Calculations on ordered Al$_{0.625}$Ga$_{0.375}$N (C222) (ε_[100] = -1.5%, uniaxial) with HSE06 hybrid DFT yield a volume of 8.6 Å³/atom.
Calculations on CsCl-type RhIn (Pm$\bar{3}$m) ((110)-plane biaxial strain: +0.5%) with r2SCAN+rVV10 yield a volume of 16.5 Å³/atom. As measured, unstrained RhIn (Pm-3m) has a volume of 16.32 Å³/atom (diffraction).
With r2SCAN meta-GGA, we obtain for stannite Cu$_{2}$HgGeS$_{4}$ (ε_[100] = +1%, uniaxial) a volume of 19.9 Å³/atom. Experiment gives unstrained Cu2HgGeS4 (I-42m) a volume of 19.84 Å³/atom (diffraction).
Calculations on Cs$_{2}$MoBr$_{5}$I (I4mm) with MACE-MPA-0 (machine-learned potential) yield a volume of 39.1 Å³/atom.
Calculations on RbNaAg2Te2 (P-3m1) with r2SCAN meta-GGA yield a volume of 29.8 Å³/atom.
With rev-vdW-DF2, we obtain for 3R-TaSe$_{2}$ (under 2 GPa pressure) a volume of 21.3 Å³/atom. Measurements on TaSe2 (P63/mmc) at ambient pressure find a volume of 21.67 Å³/atom (diffraction).
With r2SCAN meta-GGA, we obtain for ordered Ca$_{2}$PBr$_{0.5}$Cl$_{0.5}$ (I$\bar{4}$) a volume of 34.3 Å³/atom.
Calculations on PbZn$_{3}$SSe$_{3}$ (Pmm2) (ε_[010] = +1%, uniaxial) with DFT (PBEsol) yield a volume of 24.7 Å³/atom.